Calculated properties

AlWNb6 (Cmmm) / r2SCAN meta-GGA / density of states within about 0.2 eV of the Fermi level: 0.755 states/eV per atom
Co2LaGe2 (I4/mmm) / DFT (PBEsol) / density: 8.072 g/cm³ / mean distance to the nearest neighbour: 2.493 Å / lattice constant a: 4.006 Å / lattice constant c: 10.30 Å / mean distance from the La site to its 16 nearest neighbours: 3.210 Å [experiment: a = 4.11, c = 10.26 Å (powder X-ray diffraction)]